First-principles data

HSE06 predicts that KNa2CoO4 (space group No. 121) has a sizes of the largest moments within atomic spheres (Co) of 2.46 μB and a sizes of the largest moments within atomic spheres (O) of 0.28 μB.
HSE06 gives Co3Pa(BO3)4 (space group No. 5) a sizes of the largest moments within atomic spheres (Co) of 3.11 μB and a sizes of the largest moments within atomic spheres (O) of 0.10 μB.
HSE06 gives Li2ScTiO4 (space group Imm2) a sizes of the largest moments within atomic spheres (Ti) of 0.67 μB.
HSE06 predicts that CuMn5Br12 (space group No. 12) has a sizes of the largest moments within atomic spheres (Mn) of 4.55 μB, a sizes of the largest moments within atomic spheres (Cu) of 0.61 μB and a sizes of the largest moments within atomic spheres (Br) of 0.12 μB.
HSE06 gives Fe9Ga7O24 (space group No. 1) a sizes of the largest moments within atomic spheres (Fe) of 3.96 μB and a sizes of the largest moments within atomic spheres (O) of 0.14 μB.
HSE06 gives Ca2VO4 (space group No. 55) a sizes of the largest moments within atomic spheres (V) of 0.80 μB.
HSE06 gives K3Zn2O4 (space group No. 15) a sizes of the largest moments within atomic spheres (O) of 0.22 μB.
HSE06 gives α-(O2)AuF6 a sizes of the largest moments within atomic spheres (O) of 0.28 μB.
HSE06 gives CaCr2O4 (space group Pmmn) a sizes of the largest moments within atomic spheres (Cr) of 2.45 μB. In experiments on CaCr2O4 (Pnma), the ordered moment is 2.88 μB (for Cr, 1.5 K, neutron powder diffraction).
HSE06 gives Na2Pr4O2Cl9 (space group No. 11) (remark: 4f moments left out) a sizes of the largest moments within atomic spheres (Pr) of 0.11 μB.
HSE06 gives TlPd(SO4)2 (space group No. 2) a sizes of the largest moments within atomic spheres (Pd) of 0.64 μB.
HSE06 predicts that NiCoGaO4 (space group P4122) has a sizes of the largest moments within atomic spheres (Ni) of 1.70 μB.
HSE06 predicts that AgPdPt2O6 (space group Cmmm) has a sizes of the largest moments within atomic spheres (Ag) of 0.44 μB and a sizes of the largest moments within atomic spheres (O) of 0.24 μB.
HSE06 predicts that Ba3YTi2O8 (space group No. 2) has a sizes of the largest moments within atomic spheres (Ti) of 0.46 μB.
HSE06 gives Cu3MgNi4O12 (space group Im-3) a sizes of the largest moments within atomic spheres (Ni) of 0.97 μB and a sizes of the largest moments within atomic spheres (O) of 0.10 μB.
HSE06 gives CaFeAmO4 (space group No. 36) a sizes of the largest moments within atomic spheres (Am) of 5.34 μB, a sizes of the largest moments within atomic spheres (Fe) of 3.93 μB and a sizes of the largest moments within atomic spheres (O) of 0.13 μB.